First-principles data

MoW3O12 (space group Pm), +1.6% biaxial strain in the (001) plane
functional: r2SCAN
remark: without LO-TO splitting
top optical phonon: 1028 cm-1

orthorhombic KTe (space group Pbam, no. 55), -1.6% equibiaxial strain in (001)
functional: r2SCAN+D3(BJ)
volume: 33.8 Å³/atom
observed: unstrained KTe (P63/mmc): volume 42.70 Å³/atom (diffraction)

cubic Ti₂TaCd (space group Fm-3m, no. 225)
functional: MACE-MPA-0 (machine-learned potential)
lowest optical phonon at the zone centre (negative if imaginary): 126.3 cm⁻¹

NiAs-type MgSe
functional: WC
calculated smallest direct gap: 2.333 eV
observed: MgSe (zinc blende, F-43m): band gap 4.05 eV (300 K)

rhombohedral KHI₂ (space group R-3m, no. 166)
functional: PBEsol
elastic constant C44: 0.97 GPa

NbMo4 (space group R-3m), on the lattice of VMo4
functional: HSE06
density of states within about 0.2 eV of the Fermi level: 0.362 states/eV per atom

hexagonal NbCoP (space group P-62m, no. 189)
functional: PBEsol
elastic constant C33: 374.3 GPa
elastic constant C44: 147.9 GPa
Poisson's ratio (Hill average): 0.289
longitudinal speed of sound in a polycrystal: 7.186 km/s
transverse speed of sound in a polycrystal: 3.917 km/s
elastic Debye temperature: 560.1 K

α-CdSO₄ (space group Pmn2₁, no. 31)
functional: r2SCAN
shear modulus (Hill average): 29.82 GPa
Young's modulus (Hill average): 78.40 GPa
Poisson's ratio (Hill average): 0.315
longitudinal speed of sound in a polycrystal: 4.835 km/s
transverse speed of sound in a polycrystal: 2.515 km/s

tetragonal SnSi₇ (space group I-42m, no. 121)
functional: r2SCAN
lattice constant a: 5.577 Å
lattice constant c: 11.13 Å
density: 3.024 g/cm³
mean distance to the nearest neighbour: 2.382 Å
shortest distance from Sn to its first shell of neighbours: 2.560 Å
longest distance from Sn to its first shell of neighbours: 2.560 Å

CaSiF6 (space group Fm-3m)
functional: PET-MAD-S 1.6 (machine-learned potential)
energy of formation: -3.77 eV/atom
observed: CaSiF6 (tetragonal): formation enthalpy -2824 kJ/mol, or -3.659 eV/atom (298.15 K)

rhombohedral Ti₂CAs (space group R3m, no. 160)
functional: r2SCAN
volume: 13.3 Å³/atom

tetragonal YSc₃Cu₄ (space group P4/mmm, no. 123)
functional: SevenNet-0 (machine-learned potential)
energy of formation: -0.29 eV/atom

orthorhombic Na₃VS₂Se₂ (space group Cmm2, no. 35)
functional: PBEsol
remark: without LO-TO splitting
top optical phonon: 482 cm-1

YK2BiSeS3 (space group Pm)
functional: PBEsol
energy of formation: -1.36 eV/atom

tetragonal SrRh₂Sn₂ (space group I4/mmm, no. 139)
functional: HSE06
density of states within about 0.2 eV of the Fermi level: 0.288 states/eV per atom

trigonal Ga₄PAsSb₂ (space group P3m1, no. 156)
functional: PBEsol
bulk modulus: 61 GPa

monoclinic ZnC₄H₄O₄ (space group C2, no. 5)
functional: MACE-MPA-0 (machine-learned potential)
volume: 11.4 Å³/atom
observed: volume 10.35 Å³/atom (293 K, diffraction)

cubic ZrPtGe (space group F-43m, no. 216), P = 1.5 GPa
functional: DD-r2SCANH
calculated smallest direct gap: 2.445 eV

tetragonal NaAlS₂ (space group I-4m2, no. 119)
functional: r2SCAN
energy of formation: -1.36 eV/atom

monoclinic Cd₂Br₃Cl₃ (space group C2, no. 5), P = 0.5 GPa
functional: DSH
calculated band gap: 5.16 eV

CsCl-type PtAl
functional: BEEF-vdW
remark: without LO-TO splitting
top optical phonon: 209 cm-1

rhombohedral In₄AlAsSb₄ (space group R3m, no. 160)
functional: AM05
density of states within about 0.2 eV of the Fermi level: 0.040 states/eV per atom

tetragonal Al₄AsSb₃ (space group P-4m2, no. 115)
functional: PET-MAD-S 1.6 (machine-learned potential)
energy of formation: -0.33 eV/atom

tetragonal Ba₅Sb₂OSe (space group P4/mmm, no. 123)
functional: PBEsol
hole mass (harmonic mean over directions): 0.208 m_e
shear modulus (Hill average): 21.34 GPa
Young's modulus (Hill average): 53.84 GPa
elastic constant C11: 72.82 GPa
elastic constant C12: 20.09 GPa

double perovskite Ba₂ScNbO₆
functional: MACE-MPA-0+D3(BJ) (machine-learned potential)
volume: 14.2 Å³/atom

tetragonal Mn₂Pt₃ (space group I4/mmm, no. 139)
functional: OFR2
remark: not the ground state
energy of formation: -0.37 eV/atom

orthorhombic SnBi₃ (space group Pmm2, no. 25)
functional: HSE06
volume: 32.3 Å³/atom

tetragonal SrAu₂Si₂ (space group I4/mmm, no. 139), at the lattice parameters of LaAu₂Si₂
functional: PET-MAD-S 1.6 (machine-learned potential)
lowest optical phonon at the zone centre (negative if imaginary): 46.56 cm⁻¹

rhombohedral ScGeSbTe₄ (space group R3m, no. 160), +3% equibiaxial strain in (0001)
functional: TM
remark: doubtful: the gap is so narrow that the bands may be crossed or inverted
calculated band gap: 0.13 eV

trigonal Ca₂MgSe₃ (space group P-3m1, no. 164)
functional: GLLB-SC
hole mass (harmonic mean over directions): 0.515 m_e

cubic Mg₃HgS₄ (space group P-43m, no. 215)
functional: GW (G0W0@PBE)
calculated smallest direct gap: 3.212 eV

CdTa2O6 (space group Imm2)
functional: r2SCAN
lowest optical phonon at the zone centre (negative if imaginary): 67.92 cm⁻¹
mean electronic relative permittivity: 5.142
long-wavelength refractive index (mean over directions): 2.268